Computed values

## beta-zinc pyrovanadate
DFT (PBE) results
calculated Eg^dir: 2.469 eV

## PtSnSe4, two-dimensional structure, +1% in-plane biaxial strain
DFT (PBEsol) results
calculated Eg^dir: 1.289 eV

## Hf4WSi5 (space group R-3m), at 9 GPa
r2SCAN meta-GGA results
mean density of states in a window of roughly ±0.2 eV centred on EF: 0.235 states/eV per atom

## NbTiCP (space group R3m)
r2SCAN meta-GGA results
remark: doubtful: it includes the strain energy of another functional's geometry
formation energy: -0.9 eV/atom

## AgGaSSe (space group R3m)
DFT (PBEsol) results
mean density of states in a window of roughly ±0.2 eV centred on EF: 0.812 states/eV per atom
⟨vF⟩: 3.599 10⁵ m/s

## AgInBi (space group Imm2)
WC results
mean density of states in a window of roughly ±0.2 eV centred on EF: 0.432 states/eV per atom
⟨vF⟩: 9.205 10⁵ m/s

## MnCoPd3Ni3 (space group P-4m2), +1% uniaxial strain along [001]
DFT (PBEsol) results
total magnetic moment per atom: 1.1 μB per atom

## lead hafnate (space group P4mm)
r2SCAN meta-GGA results
remark: doubtful: it includes the strain energy of another functional's geometry
total energy with respect to the Pm-3m structure: -30.99 meV per atom

## IrZn (space group Pm-3m)
DFT-LDA results
mean density of states in a window of roughly ±0.2 eV centred on EF: 0.877 states/eV per atom
⟨vF⟩: 4.743 10⁵ m/s
isotropic shear modulus μ (Hill approximation): 105.5 GPa
Hill Young's modulus EH: 279.8 GPa
elastic stiffness c11: 344.6 GPa
elastic stiffness c12: 229.3 GPa

## SnTiS2Se2 (space group P2/m)
PBE+D3(BJ) results
formation energy: -0.8 eV/atom

## SnCoCuBi (space group P3m1), constrained to the AuCuCoSn lattice
vdW-DF-C09 results
mean density of states in a window of roughly ±0.2 eV centred on EF: 0.538 states/eV per atom
⟨vF⟩: 5.529 10⁵ m/s

## SnHfO4 (space group Cmmm)
PBE0@PBE results
calculated Eg^dir: 4.918 eV

## ReNa2Cl6 (space group Fm-3m)
DFT (PBE) results
largest local magnetic moment (spin contribution): 2.478 μB

## Au2Cs2Br5I (space group Fmm2)
PBE+D3 results
formation energy: -1.2 eV/atom

## CoAgCu2 (space group C2/m), +3% biaxial strain in the (001) plane
DFT (PBEsol) results
total magnetic moment per atom: 0.4 μB per atom

## GeSi5C6 (space group P3m1), on the lattice of SnSi5C6
HSE06@PBE results
calculated Eg: 2.6 eV

## Hf2SrBaO6 (space group Cmmm)
r2SCAN meta-GGA results
calculated Eg^dir: 4.412 eV

## In2GaN3 (space group Cm)
PET-MAD-S 1.6+D3(BJ) (machine-learned potential) results
mean atomic volume: 14 Å3/atom

## TaTi2HfO8 (space group Cmmm)
DFT (PBEsol) results
largest local magnetic moment (spin contribution): 0.371 μB

## half-Heusler BiMgLi
DFT-LDA results
remark: without LO-TO splitting
maximum zone-center phonon frequency (no LO-TO splitting): 266 cm-1

## Al3As2P (space group P3m1)
DFT-LDA results
formation energy: -0.5 eV/atom

## MoW3N4 (space group Pmm2), ε_biax = +0.8% in the (100) plane
DFT (PBE) results
mean density of states in a window of roughly ±0.2 eV centred on EF: 0.522 states/eV per atom
strain energy: 2.900 meV per atom
average in-plane stress (tensile positive): 5.548 GPa

## HfWMo2N4 (space group P3m1), at 2.5 GPa
r2SCAN meta-GGA results
a-axis lattice constant: 2.885 Å
lattice constant c: 11.50 Å
D_calc: 12.23 g/cc
mean nearest-neighbour distance: 2.186 Å
min. W–1NN distance: 2.178 Å
longest W–X distance (X = first-shell neighbor): 2.188 Å

## CuAu-ordered GaInSb2, ε_biax = -1% in the (001) plane
DFT-LDA results
remark: without LO-TO splitting
maximum zone-center phonon frequency (no LO-TO splitting): 210 cm-1

## SnZrSr2O6 (space group I4/m)
RPBE results
remark: doubtful
hole effective mass mh* harmonically averaged over directions: 2.411 m_e

## Hf2SnSiO8 (space group I-4m2)
SevenNet-l3i5 (machine-learned potential) results
lowest zone-center optical phonon frequency (negative if imaginary): 66.25 cm-1

## NiCoFe2B4 (space group Pm)
DFT (PBEsol) results
total magnetic moment per atom: 0.1 μB per atom

## Al3ScCu2O8 (space group R-3m)
DFT (PBEsol) results
D_calc: 4.533 g/cc
mean nearest-neighbour distance: 1.934 Å
a-axis lattice constant: 5.713 Å
lattice constant c: 14.81 Å
avg. NN distance at the Cu site (4 neighbors): 1.978 Å

## Pb2RbAsBr2 (space group P-6m2)
GW (G0W0@PBE) results
calculated Eg^dir: 0.374 eV

## fluorite-type PtAl2 (space group Fm-3m)
WC results
mean atomic volume: 17 Å3/atom
measured: volume = 17.20 Å³/atom (diffraction)

## V2BiLiO7 (space group C2), -0.8% [001] uniaxial strain
DFT (PBEsol) results
calculated Eg^dir: 2.448 eV

## AsB3O6 (space group C2), +1% [001] uniaxial strain
DFT-LDA results
calculated Eg: 4.6 eV